Simulation summary

HSE06+D3(BJ) predicts that C12H12F4CuN2 (P-1) has an E_form of -0.39 eV per atom.

PBEsol predicts that AgNiRh2Co2 (Amm2, No. 38) has an E_form of 0.22 eV per atom.

optB86b-vdW gives PbRbTe2 (I4/mcm, No. 140) (remark: doubtful: it includes the strain energy of another functional's geometry) an E_form of -0.57 eV per atom.

PBEsol predicts that SnAg2SrS3Se (P1, No. 1) has an E_form of -0.72 eV per atom.

TPSS gives GaRuMn2N (P4/mmm, No. 123) (remark: doubtful: it includes the strain energy of another functional's geometry) an E_form of -0.17 eV per atom.

PBEsol predicts that TaMoAsSb (Imm2) has an E_form of -0.09 eV per atom.

r2SCAN+D3(BJ) predicts that InSbSe2Te (P3m1, No. 156) has an E_form of -0.43 eV per atom.

rev-vdW-DF2 predicts that BiIn2Se (Fd-3m, No. 227) (remark: doubtful: it includes the strain energy of another functional's geometry) has an E_form of -0.15 eV per atom.

PBEsol gives GaZnNi4Hf2 (P-3m1, No. 164) an E_form of -0.54 eV per atom.

rev-vdW-DF2 gives LuSe5 (Cmcm) an E_form of -0.62 eV per atom.

MACE-MPA-0 (machine-learned potential) predicts that Cu4PbCaO6 (Pmm2, No. 25) has an E_form of -1.15 eV per atom.

HSE06 predicts that CrBiCl6 (C2, No. 5) (remark: doubtful: it includes the strain energy of another functional's geometry) has an E_form of -1.21 eV per atom.

PBEsol predicts that SnPd2La2 (P4/mbm, No. 127) has an E_form of -0.90 eV per atom.

r²SCAN predicts that Sn3CdPb2S6 (C2/m, No. 12) (remark: doubtful: it includes the strain energy of another functional's geometry) has an E_form of -0.54 eV per atom.

MACE-MPA-0 (machine-learned potential) predicts that CuPdCo4 (Cm, No. 8) has an E_form of 0.11 eV per atom.

MACE-MPA-0 (machine-learned potential) predicts that Al4AgPt2Ni (Pmmm, No. 47) (remark: doubtful: it relaxed to a cell whose proportions differ from the given one's by over 8%) has an E_form of -0.62 eV per atom.

PET-MAD-S 1.6 (machine-learned potential) gives LuK3H2F4 (C2/m, No. 12) an E_form of -2.54 eV per atom.

optB88-vdW gives Al2Ru3B2 (Cmmm, No. 65) an E_form of -0.41 eV per atom.

MACE-MPA-0 (machine-learned potential) predicts that TlLiNaPO4 (I-4, No. 82) has an E_form of -2.13 eV per atom.

r²SCAN gives RuLaC2 (Amm2, No. 38) an E_form of -0.32 eV per atom.

SCAN gives FeSe4 (C2/m, No. 12) (remark: doubtful: it includes the strain energy of another functional's geometry) an E_form of -0.10 eV per atom.

PET-MAD-S 1.6 (machine-learned potential) gives cubic niobium-tin an E_form of -0.22 eV per atom. Experimentally, NbSn0.3333 (alloy, Pm-3n) has a formation enthalpy of -21.59 kJ/mol (298 K, Knudsen effusion mass spectrometry at high temperature).

SevenNet-l3i5 (machine-learned potential) gives PaAsTe (P4/nmm, No. 129) an E_form of -0.97 eV per atom.

PET-MAD-S 1.6 (machine-learned potential) predicts that BaSiBr6 (Fm-3m, No. 225) has an E_form of -1.31 eV per atom.

SCAN predicts that Sc2GeN (P63/mmc) (remark: doubtful: it includes the strain energy of another functional's geometry) has an E_form of -1.48 eV per atom.

PBEsol predicts that RhPd2Cr (P4/mmm, No. 123) has an E_form of 0.00 eV per atom.

r²SCAN gives bismuth nickelate (R-3c, No. 167) an E_form of -1.11 eV per atom.

MACE-MPA-0 (machine-learned potential) gives PtPd3Mo4 (Fmm2, No. 42) an E_form of -0.09 eV per atom.

HSE06 predicts that Zn3MgSe3Te (Amm2, No. 38) has an E_form of -0.93 eV per atom.

HSE06 gives Pt6Te5S (R32) an E_form of -0.20 eV per atom.

LDA predicts that HgPbSSe (Cm, No. 8) (remark: doubtful: it includes the strain energy of another functional's geometry) has an E_form of -0.43 eV per atom.

MS-B86bl predicts that Al3AuRh2Hf3 (P-62m, No. 189) has an E_form of -0.82 eV per atom.